DFT results

Al2S2Se (space group P-3m1)
functional: LDA
remark: doubtful: the gap is so narrow that the bands may be inverted
hole conductivity effective mass (directional harmonic mean): 0.584 m_0

K2GeBr6 (space group Fm-3m)
functional: r2SCAN
remark: doubtful
hole conductivity effective mass (directional harmonic mean): 1.090 m_0

GeSe2 (germanium(IV) selenide) (space group I-42d)
functional: r2SCAN
hole conductivity effective mass (directional harmonic mean): 0.524 m_0

NaH4N3C3O4 (space group P-1), -1% uniaxial strain along [001]
functional: PBE+D3(BJ)
remark: doubtful
hole conductivity effective mass (directional harmonic mean): 6.157 m_0

InAl2P2As (space group P3m1), +2.25% shear strain between [1-100] and [11-20]
functional: LAK
hole conductivity effective mass (directional harmonic mean): 0.301 m_0
total energy per atom referenced to zero strain: 1.789 meV atom⁻¹
shear stress: 1.074 GPa

ZnSe (zinc monoselenide) (space group R3m), +1% biaxial strain in the (0001) plane
functional: PBEsol
hole conductivity effective mass (directional harmonic mean): 0.231 m_0
total energy per atom referenced to zero strain: 1.609 meV atom⁻¹
average in-plane normal stress (+ tensile, − compressive): 1.272 GPa
measured: unstrained ZnSe (phase not stated): hole mass = 0.6 m_e (300 K, zincblende and wurtzite not distinguished)

Ta2O5 (tantalum(V) oxide) (space group C2/m)
functional: optB86b-vdW
hole conductivity effective mass (directional harmonic mean): 1.299 m_0

BiOBr (space group Pnma)
functional: r2SCAN+D4
hole conductivity effective mass (directional harmonic mean): 1.119 m_0

Li2Cu2NCl (space group Immm), +1.5% biaxial strain in the (010) plane
functional: PBE
remark: doubtful
hole conductivity effective mass (directional harmonic mean): 1.373 m_0

BaSrTi2O6 (space group P4mm), +0.8% uniaxial strain along [110]
functional: revPBE
remark: doubtful
hole conductivity effective mass (directional harmonic mean): 1.176 m_0

K2Se3 (dipotassium triselenide) (space group Cmc2_1), -1% biaxial strain in the (010) plane
functional: PBE
hole conductivity effective mass (directional harmonic mean): 1.362 m_0
total energy per atom referenced to zero strain: 0.844 meV atom⁻¹
average in-plane normal stress (+ tensile, − compressive): -0.306 GPa

YInF6 (space group P4/mmm), +0.75% biaxial strain in the (110) plane
functional: r2SCAN
remark: doubtful
hole conductivity effective mass (directional harmonic mean): 3.564 m_0

BaAlBO3F2 (space group P-62c)
functional: WC
remark: doubtful
hole conductivity effective mass (directional harmonic mean): 4.243 m_0

CuC5N3H4S (space group P2_1)
functional: PBE+D3(BJ)
hole conductivity effective mass (directional harmonic mean): 1.502 m_0

2H-tungsten(IV) selenide, +3% shear strain between [1-100] and [0001]
functional: LDA
hole conductivity effective mass (directional harmonic mean): 0.837 m_0
measured: WSe2 (2H (Bernal-stacked) bilayer, P63/mmc): hole mass = 0.38 m_e (few layers, 2 layers, scanning SET compressibility)

berlinite (AlPO4) (space group P3121)
functional: PBE
remark: doubtful
hole conductivity effective mass (directional harmonic mean): 3.906 m_0